First-principles data

| Compound | Space group | expt. | Method | Remark | Rigidity modulus μ of the isotropic aggregate [GPa] | E_iso [GPa] | Isotropic Poisson ratio ν | c11 [GPa] | c12 [GPa] | c13 [GPa] |
|---|---|---|---|---|---|---|---|---|---|---|
| rocksalt lead telluride | Fm-3m, cubic | shear modulus = 23.1 GPa, Young's modulus = 56 GPa (cubic, polycrystal, 293 K, isotropic average from single-crystal data), Poisson's ratio = 0.27 (cubic, polycrystal, 293 K, isotropic average from single-crystal data), C11 = 125.8 GPa (10 K, measured by Houston et al.), C12 = 7.64 GPa (altaite, 298 K) | RPBE | - | 21.9 | 54.1 | 0.234 | 90.1 | 5.9 | 5.9 |
| neodymium scandate (NdScO3) | Pnma, orthorhombic | - | HSE06 | - | 89.6 | 229 | 0.280 | 294 | 116 | 127 |
| L12 NbRh3 | - | - | revTPSS | - | 168 | 421 | 0.253 | 448 | 202 | 202 |
| scheelite-type BaMoO4 | I41/a | - | HSE06 | - | 25.3 | 66.4 | 0.314 | 94.0 | 49.9 | 41.7 |
| alpha-strontium phosphate | - | - | rVV10 | - | 46.5 | 120 | 0.289 | 153 | 65.4 | 55.8 |
| rhombohedral bismuth telluride | R-3m, rhombohedral | shear modulus = 18 GPa (polycrystal, 300 K, resonant ultrasound), Young's modulus = 32 GPa, C11 = 68.47 GPa (single crystal, 300 K, sound velocity), C12 = 21.77 GPa (single crystal, 300 K), C13 = 27.04 GPa (single crystal, 300 K) | r²SCAN | - | 13.2 | 32.3 | 0.228 | 61.5 | 15.9 | 10.1 |
| L12 FeNi3 | Pm-3m | C11 = 246 GPa (298 K), C12 = 148 GPa (298 K) | r²SCAN+D4 | - | 108 | 277 | 0.286 | 304 | 172 | 172 |
| β-potassium sulfate | - | shear modulus = 17.4 GPa, Young's modulus = 44.1 GPa, Poisson's ratio = 0.27 | r²SCAN0 | - | 18.8 | 47.8 | 0.273 | 64.8 | 23.8 | 22.2 |
| diamond cubic Si | Fd-3m | shear modulus = 66.5 GPa, Young's modulus = 161 GPa (polycrystal, polysilicon), Poisson's ratio = 0.279, C11 = 165 GPa (diamond, Brillouin scattering of the LA mode), C12 = 63.9 GPa (diamond, 300 K), C13 = 67.4 GPa (single crystal, sample axes, axes 1 and 2 not cube axes, laser ultrasonics group velocity) | revPBE+D3 | D3 may have made this false | 64.1 | 157 | 0.222 | 158 | 61.9 | 61.9 |
| inyoite (CaB3O3(OH)5·4H2O) | - | - | r²SCANh | - | 13.5 | 35.1 | 0.302 | 56.0 | 15.1 | 20.5 |
| Gd3Ga5O12 | Ia-3d | shear modulus = 88 GPa (garnet, single crystal, average from measured elastic constants, Brillouin scattering), Young's modulus = 222 GPa (garnet), Poisson's ratio = 0.28 (garnet, single crystal, average from measured elastic constants, Brillouin scattering), C11 = 287.03 GPa (garnet, single crystal, 293 K), C12 = 114 GPa (garnet, single crystal, 298 K) | HSE06+D3 | - | 90.5 | 233 | 0.286 | 298 | 123 | 123 |
| zinc selenide (ZnSe) | - | shear modulus = 29 GPa (polycrystal, 298 K), Young's modulus = 67.2 GPa (cubic), Poisson's ratio = 0.28 (polycrystal, CVD), C11 = 80.96 GPa (cubic, single crystal, 298 K, constant E), C12 = 50.6 GPa (295 K, ultrasonic pulse echo) | PBE+D3 | - | 27.5 | 72.1 | 0.310 | 85.5 | 52.0 | 52.0 |
| germanium (Ge) | - | shear modulus = 52 GPa (300 K, sqrt(C44(C11-C12)/2) from single-crystal constants), Young's modulus = 138 GPa, Poisson's ratio = 0.278 (cubic), C11 = 128.9 GPa (cubic, single crystal), C12 = 47.9 GPa (diamond, single crystal) | revPBE+D3 | - | 49.0 | 117 | 0.197 | 111 | 41.2 | 41.2 |
| Ti4Ni2O | Fd-3m | Ti4Ni2O (phase not stated): Young's modulus = 261.9 GPa (reaction phase in brazed joint, nanoindentation) | LDA | - | 72.5 | 195 | 0.342 | 290 | 164 | 164 |
| rock-salt YbS | Fm-3m | - | GGA-PBEsol | - | 57.4 | 136 | 0.185 | 196 | 10.0 | 10.0 |
| MAX-phase V2GeC | - | - | revTPSS | - | 112 | 283 | 0.263 | 309 | 132 | 150 |